Calculated properties

Al3BiAsSb in P3m1, (11-20) surface, 8.6 Å film by r2SCAN+rVV10 => computed smallest direct gap 1.290 eV
wurtzite lithium chloride, (10-10) surface, 3.4 Å film by DFT-r2SCAN => CBM depth below vacuum 1.16 eV
Hf3Zr in P-6m2 by DFT-PBE => lowest q = 0 optical phonon frequency ν_opt (minus sign if imaginary) 53.16 cm⁻¹
InTe (indium monotelluride), free-standing 2D crystal by r2SCAN+D3(BJ) => ionization energy 5.68 eV
TiTaSi4 in F222, Nb_Ta defect, 16.7% Nb by DFT-PBE => length of lattice vector a 4.822 Å, unit-cell edge length b 8.333 Å, cell length c 8.617 Å, average distance from the dopant site to its 10 nearest neighbors 2.704 Å, per-atom volume change ΔV/V0 0.056 %
In5GaN6 in P3m1, Vac_N^0 defect (site 1 of 6), 36-atom cell, from the pure elements by PET-OMat-S (machine-learned potential) => E_form 1.33 eV
FeSb2, (010) film, about 10 Å thick, with Sn for the outermost Sb by DFT-PBE => work function φ 4.12 eV
Cd2TeSe in Cm by DFT-r2SCAN => crystallographic density Dx 5.596 g/cc, mean nearest-neighbour (NN) spacing 2.711 Å, length of lattice vector a 16.60 Å, unit-cell edge length b 4.498 Å, cell length c 7.753 Å, interaxial angle β in the conventional cell 117.8 °
MgTaNbO6 in P-42_1m, Mo_Nb defect, 1 in 4 by DFT-PBEsol (remark: doubtful: differences from other cells or methods may come from unequal k-meshes, smearings or other settings) => maximum local spin moment 0.463 μB
YNbO4 (yttrium niobate) in P2/c, F_i^0 defect, 24-atom cell by DFT-r2SCAN => total spin magnetic moment of the cell 0.914 μB, maximum local spin moment 0.159 μB
rocksalt strontium sulfide by HSE06@PBE => computed VBM–CBM gap 3.56 eV [expt.: band gap 4.1 eV (298 K)]
PtCu5 in Cmmm, (0 1 0) surface, 10.8 Å film by DFT-r2SCAN (remark: doubtful: the k-mesh, or the interpolation on it, may be too coarse) => N(E) within ~0.2 eV of EF 0.351 states/eV per atom
GeZrO4 in Cmmm, (1 0 0) surface, 13.2 Å film by HSE06@PBE => ionization energy 9.00 eV
Fe2CoPt in Immm, (0 1 0) surface, 6.4 Å film by DFT-PBE => N(E) within ~0.2 eV of EF 1.043 states/eV per atom, spin polarization near the Fermi level -71.43 %, maximum local spin moment 2.931 μB
V2CB in P4/mmm, (1 1 0) surface, 4.2 Å film by DFT-PBE => N(E) within ~0.2 eV of EF 0.608 states/eV per atom
Cd6S3Se2Te in Cm, S_Se^0 defect (site 2 of 2), 36-atom cell by PBE+D3 => computed largest Eg near the Fermi energy 0.682 eV, computed HOMO-LUMO gap 0.682 eV
W3MoSe3S3Te2 in Pm by r2SCAN+D3(BJ) => formation energy per atom -0.61 eV/atom
ScNbH2 in Pmmm, neutral Nb vacancy, 32-atom cell by DFT-PBE => N(E) within ~0.4 eV of EF 0.479 states/eV per atom
Mo2N (dimolybdenum nitride) in R-3m by DFT-PBE => average volume per atom 12.1 A^3/atom [expt.: Mo2N (I41/amd): volume 11.76 Å³/atom (diffraction)]
In6PAs5 in P3m1, Sb_As defect (site 2 of 5), 1 in 20 by DFT-PBEsol => substitution energy E_sub 0.43 eV
cuprite (cuprous oxide), (1 1 1) surface, 7.5 Å film by vdW-DF-C09 (remark: doubtful: it includes the strain energy of another functional's geometry) => surface energy σ 1.24 J m-2
Mo4FeCoB4 in P4/m by PBE+D2 (remark: doubtful: it includes the strain energy of another functional's geometry) => formation energy per atom -0.44 eV/atom
Hg (mercury) in P6_3/mmc, (11-20) surface, 6.5 Å film by DFT (LDA) => surface energy σ 1.15 J m-2
2H-aluminum phosphide, (10-10) surface, 13.5 Å film by DFT-PBE => mean nearest-neighbour (NN) spacing 2.346 Å, distance between the top and bottom atomic planes of the slab 11.62 Å, min. internuclear distance 2.263 Å
Ni2AlAs in Pmn2_1 by PET-OMat-S (machine-learned potential) => Voigt–Reuss–Hill shear modulus 41.29 GPa, Young's modulus (Voigt–Reuss–Hill average) 112.0 GPa, νH 0.356, polycrystalline longitudinal elastic wave velocity vl 5.215 km/s, isotropic aggregate VS 2.467 km/s, ΘD (elastic) 347.8 K
zincblende SiGe by DFT-PBEsol => average volume per atom 21.2 A^3/atom
Heusler MnNi2Sb, (1 1 0) surface, 4.2 Å film by DFT-r2SCAN => magnetic moment per atom 1.29 μB per atom
orthorhombic nickel germanide in Pnma, (0 1 0) surface, 6.9 Å film by DFT-PBEsol => surface energy σ 1.72 J m-2
InGaAl2N4 in Cm, (0 1 0) surface, 6.5 Å film by DFT (LDA) => ionization energy 5.87 eV
Ga2PSb in P3m1, (11-20) surface, 4.1 Å film by DFT-PBEsol => CBM depth below vacuum 3.88 eV
MgScGe2 in Amm2 by PET-OMat-S (machine-learned potential) => formation energy per atom -0.44 eV/atom
ZrTiSe4 in P2/m by r2SCAN+SOC (remark: doubtful: it includes the strain energy of another functional's geometry) => formation energy per atom -1.40 eV/atom